Simulation summary

According to HSE06 hybrid DFT, Rb₂MnI₆ (Fm-3m, No. 225) (with the lattice vectors of K₂MnI₆) has a magnetization M of 0.3 μB/atom.
At the DFT (PBEsol) level, MnFe4Al3 (P4/mmm) shows a modulus of rigidity (Hill average) of 118.5 GPa, an aggregate Young's modulus Y (VRH) of 298.9 GPa, an elastic stiffness constant C11 of 319.4 GPa, an elastic stiffness constant C12 of 164.4 GPa, an elastic stiffness constant C13 of 155.4 GPa and an elastic stiffness constant C33 of 290.4 GPa.
At the r2SCAN meta-GGA level, Ga2Al2NAs3 (P-4m2) (+0.75% biaxial strain in the (001) plane) shows a strong-absorption edge at α = 10 × 10⁴ cm⁻¹ of 1.905 eV, a reflectivity at 589 nm of 30.38 %, a n(589 nm) of 3.349, a k (589 nm) of 0.574, a n(193 nm) of 1.724 and a k (193 nm) of 2.787.
According to DFT-LDA, Sr₂ZrO₂Se₂ (I4/mmm, No. 139) has an elastic stiffness constant C33 of 122.5 GPa, an elastic stiffness constant C44 of 33.61 GPa, a Voigt-Reuss-Hill Poisson ratio ν_VRH of 0.243, a polycrystalline longitudinal sound velocity of 5.351 km s⁻¹, a polycrystalline transverse sound velocity of 3.119 km s⁻¹ and a Debye temperature derived from elastic moduli of 383.1 K.
According to DFT (PBEsol), CrRh₂ (Pnma, No. 62) has a Debye temperature derived from elastic moduli of 522.2 K.
At the r2SCAN meta-GGA level, Ba3N (Cmme) shows a theoretical bandgap of 0.0 eV. In experiments on Ba3N (P63/mcm), the band gap is 0 eV (metallic, no gap).
At the r2SCAN meta-GGA level, Co₃Ga₂B₂ (Cmmm, No. 65) (remark: without LO-TO splitting) shows a highest optical phonon frequency at Γ of 882 cm^-1.
According to DFT (PBEsol), Ce₂IrGe (P2₁/m, No. 11) has a volumetric mass density of 10.03 g/cm3, a nearest-neighbor distance averaged over all atoms of 2.784 angstrom, a cell length a of 5.817 angstrom, a b-axis length of 4.058 angstrom, a lattice parameter c of 8.106 angstrom and a conventional unit cell angle β of 109.3 deg.
At the HSE06 hybrid DFT level, Zr3PtNiCuAl3 (P-6) shows a formation energy from the elements of -0.8 eV atom⁻¹.
According to PET-OMAD-S (machine-learned potential), Sr2AgPd3Al4 (P-4m2) has a formation energy from the elements of -0.6 eV atom⁻¹.
According to G0W0+BSE, Al₂PbZrO₆ (R3, No. 146) has an electron–hole binding energy of the lowest direct excitonic state of 0.672 eV, a photon energy of the first optically allowed exciton resonance of 4.810 eV, a strong-absorption edge at α = 10 × 10⁴ cm⁻¹ of 4.724 eV, a reflectivity at 589 nm of 14.19 % and a n(589 nm) of 2.209.
At the DFT-LDA level, Mg₂NbO₃ (P-3m1, No. 164) (remark: doubtful: it includes the strain energy of another functional's geometry) shows a formation energy from the elements of -2.7 eV atom⁻¹.
At the PET-OMAD-S+D3(BJ) (machine-learned potential) level, C8H6I4 (P-1) (at 1.5 GPa) shows a cell volume per atom of 14 A^3/atom.
At the r2SCAN meta-GGA level, BaLaPd₂P₂ (P-3m1, No. 164) (ε_biax = -2.4% in the (0001) plane) shows a cell length a of 4.141 angstrom, a lattice parameter c of 8.910 angstrom, a volumetric mass density of 6.915 g/cm3, a nearest-neighbor distance averaged over all atoms of 2.675 angstrom, a shortest Ba nearest-neighbour distance of 3.352 angstrom and a maximum first-shell Ba–neighbour separation r_max of 3.410 angstrom.
According to revTPSS, Ba₂IrAu (R3m, No. 160) (ε_biax = +2.4% in the (0001) plane) has an average Fermi velocity of 2.083 10⁵ m/s.
According to HSE12s, SO2 (Aea2) has a conduction-band effective mass of 2.68 m0.
According to PBEsol+DMFT, MgCuZn₂O₄ (I-42m, No. 121) (under an applied pressure of 4 GPa) has a maximum dynamically screened moment of a d shell in the paramagnetic state of 0.943 Bohr magnetons and an instantaneous d-shell moment (maximum over sites) of 0.976 Bohr magnetons.
At the HSE06 hybrid DFT level, Ta₂MnPd₉ (P4/mmm, No. 123) shows a magnetization M of 0.4 μB/atom.
At the DFT-LDA level, CH7N7O4 (Pc) (remark: doubtful) shows a conduction-band effective mass of 5.99 m0.
According to DFT (PBEsol), Ge₂Sb₂Se₅ (Cm, No. 8) (uniaxial strain ε = +0.5% along [100]) (remark: doubtful: the gap is so narrow that the bands may be crossed or inverted) has a theoretical minimum direct band gap of 0.039 eV.
At the HSE06+D3 level, C₂₈H₃₀O₂S₂ (P-1, No. 2) shows a theoretical minimum direct band gap of 1.662 eV and a hole effective mass (harmonic mean over directions) of 2.626 m0.
At the DFT (PBEsol) level, TiGeO₄ (I4₁/amd, No. 141) (with the lattice vectors of ZrGeO₄) shows a conduction-band effective mass of 2.67 m0.
At the HSE06+D3 level, SbS₂ (C2/m, No. 12) shows a cell length a of 13.67 angstrom, a b-axis length of 3.921 angstrom, a lattice parameter c of 5.477 angstrom, a volumetric mass density of 4.442 g/cm3, a nearest-neighbor distance averaged over all atoms of 2.304 angstrom and a conventional unit cell angle β of 108.8 deg.
According to HSE06@PBE, GaAlN₂ (Cm, No. 8) (+1.5% biaxial strain in (100), no Poisson relaxation) has a theoretical minimum direct band gap of 3.958 eV.